First-principles data

Crystal; Symmetry; Case; Theory; Remark; Result; lab value
MgZn3Sn4As8; #1; -; GGA-PBEsol; -; "Hill-averaged shear modulus G_H 27.84 GPa; Hill Young's modulus E_H 71.92 GPa; Hill-averaged Poisson ratio 0.292; isotropic aggregate V_P 4.248 km/s; transverse wave speed c_T in a polycrystalline solid 2.303 km/s; θ_D from the mean sound velocity 259.6 K"; -
RhPdO2 delafossite; -; -; HISS+SOC; -; calculated E_gap 0.00 eV; band gap = 0 eV (metallic, no gap)
SrMg5As4; #164; -; HSE06; -; calculated E_gap 1.66 eV; -
GaSbO4 (gallium antimonate); #14; -; r²SCAN+D3(BJ); -; "mean electronic dielectric constant ε_∞ 4.049; isotropically averaged refractive index n(λ → ∞) 2.012"; -
Cr2PtAu5; #139; -; r²SCAN+rVV10; -; "density of states within about 0.2 eV of the Fermi energy 0.421 states/eV per atom; spin polarization near the Fermi level 59.12 %; maximum spin magnetic moment on a single atom 3.947 μ_B"; -
LaRu2GeP; #107; -; LDA; -; density of states within about 0.2 eV of the Fermi energy 0.449 states/eV per atom; -
SrPtAgGe2; I-4m2; -; GGA-PBEsol; -; "c33 131.8 GPa; c44 38.24 GPa; Hill-averaged Poisson ratio 0.326; isotropic aggregate V_P 3.851 km/s; transverse wave speed c_T in a polycrystalline solid 1.958 km/s; θ_D from the mean sound velocity 240.2 K"; -
Mo5Ru; #123; on the lattice of Ta5Ru; GGA-PBEsol; -; ρ_0λ along c 13.94 10⁻¹⁶ Ω m²; -
ZrSn3S3Se5; P3m1; -; rev-vdW-DF2; -; calculated smallest valence-to-conduction band gap at the same k-point 0.875 eV; -
CdCN2 (cadmium carbodiimide); #166; -; vdW-DF; -; average volume per atom 14.3 Å³ per atom; volume = 13.10 Å³/atom (diffraction)
CdTe (cadmium(II) telluride); -; +4.5% shear strain between [001] and [110]; GGA-PBEsol; -; calculated smallest valence-to-conduction band gap at the same k-point 0.533 eV; unstrained CdTe (F-43m): band gap = 1.5 eV (bulk)
Rh5Cu; #123; at 12 GPa; GGA-PBEsol; without LO-TO splitting; maximum zone-center phonon frequency (no LO-TO splitting) 284 cm-1; -
AsSb3STe5; #160; -; SCAN+rVV10; -; E_f -0.08 eV per atom; -
SrCu2Te2; #139; +2.4% uniaxial strain along [100], other dimensions held; rev-vdW-DF2; -; "strain energy per atom 4.330 meV atom⁻¹; uniaxial stress (tension positive) 2.271 GPa"; -
BaPdSb2; Cmcm; -; PBEsol+DMFT; -; "long-time d-shell moment in the paramagnet (maximum over sites) 0.009 μ_B; maximum instantaneous local moment of a d shell 0.674 μ_B; quasiparticle mass enhancement 1/Z 1.007"; -
CdMg4O5; #119; -; r²SCAN0; -; calculated E_gap 4.43 eV; -
AlVO4 (aluminum orthovanadate); #216; -; PET-OMAD-S (machine-learned potential); -; bulk modulus K 96 GPa; -
ZrRu2Si; #225; -; HSE06; -; calculated smallest valence-to-conduction band gap at the same k-point 0.965 eV; -
Pt6InSi; P4/mmm; -; HSE06; -; lowest optical phonon frequency at Γ (imaginary shown as negative) -78.54 cm-1; -
Cs3PS3; R3m; +1.5% uniaxial strain along [1-100]; DD-RSH-CAM; -; calculated smallest valence-to-conduction band gap at the same k-point 4.458 eV; -
Ga3InAs2Sb2; #25; -; HSEsol; -; calculated E_gap 0.27 eV; -
Co5Ga; #65; -; PBEsol+SOC; -; "density of states within about 0.2 eV of the Fermi energy 1.328 states/eV per atom; maximum spin magnetic moment on a single atom 1.417 μ_B; magnitude of the largest atomic orbital magnetic moment 0.110 μ_B"; -
KScC2O6; #148; -; SevenNet-0 (machine-learned potential); -; average volume per atom 13.4 Å³ per atom; -
Pd10CdIn; C2/m; -; LDA; doubtful: it includes the strain energy of another functional's geometry; Pd5In–Pd5Cd mixing energy (Cmmm endmembers as reference) -2.220 meV atom⁻¹; -